First-principles data

With r²SCAN, we obtain for monoclinic CeSi2Zr in #11 a total magnetic moment per atom of 0.0 μB/atom.
With r²SCAN, we obtain for monoclinic CsO2Sc in #11 a ρ_calc of 4.04 g cm⁻³, an energy above the convex hull of competing phases of 62 meV/atom and a crystal binding energy relative to isolated atoms of 5.45 eV per atom.
Calculations on Os3Au/Os(0001) (T = 275 °C, p = 1000 Pa) with VASP (RPBE) (remark: counted from water less hydrogen) yield an energy of O* of -0.19 eV.
With r²SCAN, we obtain for NiPtSi in Pnma a total magnetic moment per atom of 0.0 μB/atom.
Calculations on hexagonal strontium hydroxide chloride in #186 with HSE yield a calculated VBM–CBM gap of 6.6 eV.
With r²SCAN, we obtain for monoclinic magnesium iodate in #4 a calculated smallest direct gap of 4.12 eV.
With r2SCAN+rVV10, we obtain for NiSbS in P213 a cell volume per atom of 17 A^3/atom. When it is measured, the volume is 16.95 Å³/atom (diffraction).
Calculations on Si: silicon with 2 Si and 1 Sn added, structure a6ded5 with our DFT code (PBEsol) yield an energy change from the start of -0.30 eV.
With HSE06+D3, we obtain for rhombohedral aluminum arsenite in #148 a cell volume per atom of 12 A^3/atom.
With r2SCAN+rVV10, we obtain for monoclinic Cl2InO2Tl in #11 a cell volume per atom of 20 A^3/atom.
Calculations on tetragonal Si4Ti3WY4 in #111 with r²SCAN yield a formation enthalpy of -0.7 eV per atom.
Calculations on Ti6Sn2C5 in R-3m with r²SCAN yield a formation enthalpy of -0.8 eV per atom.
Calculations on WS2–WSe2 alloy (34% WSe2) doped with Nb to 10^20.55 cm⁻³ and grown at 1100 °C at anion share 0.72 with VASP (PBEsol with hybrid band edges) yield a log₁₀ of the hole density in cm⁻³ of 20.55, a log10 of the solubility limit in cm⁻³ of 20.60 and a thermodynamic supersaturation of -0.0365 eV.
With HSE, we obtain for monoclinic lanthanum oxysulfate in #15 a calculated smallest direct gap of 6.98 eV. Experimentally, it has a band gap of 5.3 eV (monoclinic).
With VASP (PBEsol with hybrid band edges), we obtain for GaSb, doped with 10^20.05 cm⁻³ Cd, grown at 700 °C with anion share 0.9 a log₁₀ of the hole density in cm⁻³ of 20.05, a thermal ionisation energy of the acceptor of 0.0118 eV, a log10 of the solubility limit in cm⁻³ of 20.02 and a thermodynamic supersaturation of 0.0168 eV.
With r²SCAN, we obtain for the (2 0 -3) monoclinic Er3Pt2 surface in #12 a vacuum work function of 3.0 eV.
With r²SCAN, we obtain for the (0 0 1) tetragonal copper monoselenide surface in #129 a vacuum work function of 5.8 eV.
Calculations on hexagonal AuBa in #187 with GGA-PBE yield a formation enthalpy of -0.6 eV per atom.
Calculations on orthorhombic calcium antimonide in #62 with r²SCAN yield a calculated VBM–CBM gap of 1.2 eV.
Calculations on interstitial H in rhombohedral AgCa3Ni8 in #166 with r²SCAN yield a H binding energy (one added atom) of 0.59 eV, a partial atomic volume of a single added H atom of 2.5 Å^3 and a Δμ_tot of the cell upon incorporation of a single H atom of -0.42 μB.
With r²SCAN, we obtain for BaSn3O4 in P-62c a cell volume per atom of 20 A^3/atom.
With r²SCAN, we obtain for monoclinic AgCuO2 in #12 a ρ_calc of 7.03 g cm⁻³, a crystal binding energy relative to isolated atoms of 3.59 eV per atom and a density of states at the Fermi energy of 0.153 per eV per atom.
With r2SCAN+rVV10, we obtain for the (0 0 1) monoclinic titanium oxydibromide surface in #12 an E_vac − E_VBM of 7.1 eV.
Calculations on tetragonal Al4Ca in #139 with GGA-PBE yield a total magnetic moment per atom of 0.0 μB/atom.